Simulation summary

When Mg$_5$Zn$_3$S$_8$ in R3m is calculated with PBE, the V/N is 17.6 Å^3/atom.
When unstrained La2Si2O7 (P-1) is measured, the volume is 13.17 Å³/atom (diffraction). We ran PET-OMat-S (machine-learned potential) on La$_2$Si$_2$O$_7$ in P2$_1$/m (+1.5% biaxial strain in the (001) plane) and found that its V/N is 15.4 Å^3/atom.